Calculated properties

At the r2SCAN level, Cs3SmF6 [C2/m] shows a nearest-neighbour bond length d(Sm–F) of 2.24 Å and a nearest-neighbour bond length d(Cs–F) of 2.91 Å. According to r2SCAN, Au2YSi2 [P4/nmm] has a volume of 18.6 Å³/atom. According to r2SCAN, Cr3Co2KS8 [C2/m] has an effective mass of electrons along the crystallographic b axis of 1.7 mₑ, a me* at 18° from [10−1] of 6.0 mₑ and a me* at 23° from [101] of 13 mₑ. According to r2SCAN, Hf2ON2 [P1] has an elastic constant C45 of 8.5 GPa, an elastic constant C46 of 0.8 GPa and an elastic constant C56 of -0.2 GPa. According to r²SCAN+U, LuCo2CmO6 [Pmc21] has an electron occupation of the 5d subshell per lutetium atom of 1.2, a lutetium 5d band centre (filled states only, valence band top at zero) of -3.79 eV, an electron occupation of the 4f subshell per lutetium atom of 14, a lutetium 4f band centre (filled states only, valence band top at zero) of -2.55 eV, an electron occupation of the 3d subshell per cobalt atom of 7.1 and a cobalt 3d band centre (filled states only, valence band top at zero) of -3.11 eV. According to r²SCAN+rVV10 shifted to the HSE06 gap, YNdCl3 [C2/m] has a long-wavelength refractive index of 2.76, an optical permittivity ε_opt of 7.64, an optical constant n at 589 nm of 2.08, a birefringence Δn at long wavelengths of 0.342, a double refraction for 589 nm light of 1.068 and a direct-transition absorption onset at α = 1 × 10⁴ cm⁻¹ of 1.23 eV. According to r2SCAN, HfRhPdGa [I-4m2] has a real part of the dielectric function at 633 nm of 11 and a dielectric loss factor ε″ at 633 nm wavelength of 22. At the r²SCAN+rVV10 level, Ga2Se3 (gallium(III) selenide) [P6122] shows an ab-plane hole mass of 2.1 mₑ and a c-axis hole effective mass of 0.46 mₑ. According to r2SCAN, RhPt3 [I4/mmm] has a shear modulus G of 90.2 GPa, a modulus of elasticity in tension of 242 GPa, a transverse contraction ratio of 0.34, a mass density of 19.1 g/cm3, an incompressibility K of 253 GPa and a Ranganathan–Ostoja-Starzewski anisotropy index of 0.48. In the lab, RhPt3 (alloy, Fm-3m) shows a Young's modulus of 201.3 GPa (compiled from Darling). At the r²SCAN+rVV10 level, La5Ge2Sb2 [Cmce] shows a magnitude of CQ(Sb) of 68.8 MHz and a highest Sb NQR frequency of 18.4 MHz. At the r2SCAN level, Ga4CuRhSc2 [Amm2] shows a reflectance at a wavelength of 450 nm of 48 %, a reflectance at a wavelength of 550 nm of 50 %, a reflectance at a wavelength of 633 nm of 56 % and a reflectance at a wavelength of 650 nm of 56 %. At the r2SCAN level, Pd3CuGa4 [R3] shows an ωp of 4.97 eV, an rms electron group velocity at EF of 9.23 ×10⁵ m/s, a product of resistivity and mean free path of 19.0 ×10⁻¹⁶ Ω m², a plasma frequency along the direction where it is lowest of 4.56 eV, a largest intraband plasma frequency of 5.16 eV and a product of bulk resistivity and mean free path (ρ0λ) along the optimal axis of 17.5 ×10⁻¹⁶ Ω m². According to r2SCAN, Ti7Ca2O16 [R-3] has a mean Bader atomic volume of calcium of 11.3 Å³, a mean Bader atomic volume of titanium of 6.9 Å³ and a mean Bader atomic volume of oxygen of 11.8 Å³. At the r2SCAN level, La6Ru2Ir [C2/m] shows an electron occupation of the 5d subshell per iridium atom of 8.0 and an occupied Ir 5d band center relative to the Fermi level of -2.59 eV. According to r2SCAN, GaPt2Ge [Pmmn] has an ε2^inter(0.5 eV) of 28, an ε2^inter(0.75 eV) of 12, an ε2^inter(1 eV) of 9.5, an ε2^inter(1.25 eV) of 11, an ε2^inter(1.5 eV) of 15 and an ε2^inter(2 eV) of 12. At the r2SCAN level, Pb3In5 [P4/mmm] shows a N_5s(EF) of In in states/(eV·In atom) of 0.14, a N_5p(EF) of In in states/(eV·In atom) of 0.32, a N_6s(EF) of Pb in states/(eV·Pb atom) of 0.066 and a N_6p(EF) of Pb in states/(eV·Pb atom) of 0.48. At the r2SCAN level, Zn5Rh6V [Cmmm] shows an ε2^inter(0.5 eV) of 65, an ε2^inter(0.75 eV) of 42, an ε2^inter(1 eV) of 35, an ε2^inter(1.25 eV) of 33, an ε2^inter(1.5 eV) of 33 and an ε2^inter(2 eV) of 28. According to r2SCAN, Mn3Ta2Ge [P63/mmc] has an ωp of 2.57 eV, an rms electron group velocity at EF of 2.15 ×10⁵ m/s, a product of resistivity and mean free path of 17.4 ×10⁻¹⁶ Ω m², a plasma frequency along the direction where it is lowest of 2.52 eV, a largest intraband plasma frequency of 2.59 eV and a product of bulk resistivity and mean free path (ρ0λ) along the optimal axis of 16.4 ×10⁻¹⁶ Ω m². At the r2SCAN level, TaZr2MgN4 [P2/m] shows a ρ × λ (worst axis) of 13.3 ×10⁻¹⁶ Ω m². At the r2SCAN level, Ba3Sc2TeO9 [P63mc] shows a splitting of the top two valence bands of 0.00 eV. According to r2SCAN, Nb2CSe [P63/mmc] has a volume of 14.9 Å³/atom. At the HSE06 level, Sr(OH)Cl·4H2O [P-1] shows a computed band gap of 6.35 eV. According to r²SCAN+rVV10, W2Rb3CsS8 [P-3m1] has a splitting of the top two valence bands of 0.00 eV. According to r²SCAN+rVV10, YbS2Cl2 [P-1] has a Js of 0.032 T and a degree of spin polarisation at the Fermi energy of -88 %. At the r2SCAN level, Sc4MgIr2Zn [R-3m] shows a spectral position of the reflectivity minimum of 530 nm and a reflectivity at the bottom of the spectral dip of 37 %. At the r2SCAN level, Ni4IrPd3 [I4/mmm] shows a density of states at the Fermi energy of 0.92 per eV per atom. According to r2SCAN, KTlGeO4 [P21/m] has an EFG Vzz (K) of -2.49 ×10²¹ V/m², a ηQ(K) of 0.03, a magnitude of CQ(K) of 3.62 MHz, a highest K NQR frequency of 1.81 MHz, an EFG Vzz (Tl) of -12.6 ×10²¹ V/m² and a ηQ(Tl) of 0.98. According to r2SCAN, SnZn2Pt2RhY3 [Amm2] has an ε2^inter(0.5 eV) of 101, an ε2^inter(0.75 eV) of 54, an ε2^inter(1 eV) of 32, an ε2^inter(1.25 eV) of 24, an ε2^inter(1.5 eV) of 15 and an ε2^inter(2 eV) of 12. At the r2SCAN level, Sr2Sc2Sn2O [I4/mmm] shows an ωp of 0.85 eV, an rms electron group velocity at EF of 4.00 ×10⁵ m/s, a product of resistivity and mean free path of 339 ×10⁻¹⁶ Ω m², a plasma frequency along the direction where it is lowest of 0.26 eV, a largest intraband plasma frequency of 1.03 eV and a product of bulk resistivity and mean free path (ρ0λ) along the optimal axis of 241 ×10⁻¹⁶ Ω m². At the r2SCAN level, Cu4LaP3 [P4/mmm] shows an unscreened plasma energy of the conduction electrons of 4.25 eV, a minimum unscreened plasma energy over polarizations of 4.11 eV, an energy of the lowest-lying plasmon of 15.88 eV, a plasmonic FOM (−Re ε/Im ε) at 633 nm of 0.35, a total solar absorptance of an opaque surface of 47 % and a fraction of daylight transmitted by a 10-nm-thick film of 53 %. According to r2SCAN, Cr3Tl2Se6 [C2/m] has a mean Bader atomic volume of thallium of 29.4 Å³, a mean Bader atomic volume of chromium of 10.8 Å³ and a mean Bader atomic volume of selenium of 28.8 Å³. At the HSE06 level, Y2NpO6 [Immm] shows a computed band gap of 2.29 eV.